Calculated properties

Task: estimate the HSE06 result for a RhPt2Sn4(10-11) slab in R-3m (7.2 Å thin film).
Answer: calculated bandgap energy 0.00 eV

Task: estimate the r²SCAN result for Mo2WNi3P3 in Amm2.
Answer: calculated bandgap energy 0.00 eV

Task: estimate the PBEsol result for a RbRuF6(11-20) slab in R-3m (7.8 Å thin film).
Answer: calculated bandgap energy 1.26 eV

Task: estimate the PBEsol result for a RbInPo(001) slab in Cmcm (13.8 Å thin film).
Answer: calculated bandgap energy 0.43 eV

Task: estimate the sX-LDA result for Ca2Au2Zn in P4/mbm.
Answer: calculated bandgap energy 0.00 eV

Q: What does r²SCAN give for a (010) film of Ni3AsS (ca. 13 Å thick, in the ordered crystal's own setting, outermost S sites occupied by Te)?
A: The calculated bandgap energy is 0.00 eV.

Q: What does HISS+SOC give for the (100) surface of Rb2PtTe2 in Immm (6.0 Å film)?
A: The calculated bandgap energy is 0.00 eV.

Task: estimate the OFR2 result for the (110) surface of CoPTe in P21/c (12.2 Å film).
Answer: calculated bandgap energy 0.00 eV

Task: estimate the HSE06 result for a Sc3Ru3Ge2Si(10-10) slab in P-62m (12.0 Å thin film).
Answer: calculated bandgap energy 0.00 eV

Q: What does HSE06 give for an IrGe(110) slab in Pnma (6.0 Å thin film)?
A: The calculated bandgap energy is 0.00 eV.
In experiments on bulk IrGe (Pnma), the band gap is 0 eV (a metal, no gap).

Q: What does HSE06 give for Mg4PtCu in I422?
A: The calculated bandgap energy is 0.00 eV.

Q: What does PBEsol give for Yb4H4Br3Cl in I4mm?
A: The calculated bandgap energy is 0.60 eV.

Q: What does HSE06 give for UIr2Si2 in P4/nmm (remark: not the ground state)?
A: The calculated bandgap energy is 0.00 eV.
In experiments on UIr2Si2 (P4/nmm), the band gap is 0 eV (CaBe2Ge2 type, a metal, no gap).

Task: estimate the HSE06 result for the (100) surface of AgAl8 in I4/mmm (12.8 Å film).
Answer: calculated bandgap energy 0.00 eV

Q: What does r²SCAN give for a Cu3Al5(100) slab in C2/m (4.6 Å thin film)?
A: The calculated bandgap energy is 0.00 eV.

Q: What does HSE06 give for the (101) surface of FeCo2Al3 in P4/mmm (10.7 Å film)?
A: The calculated bandgap energy is 0.00 eV.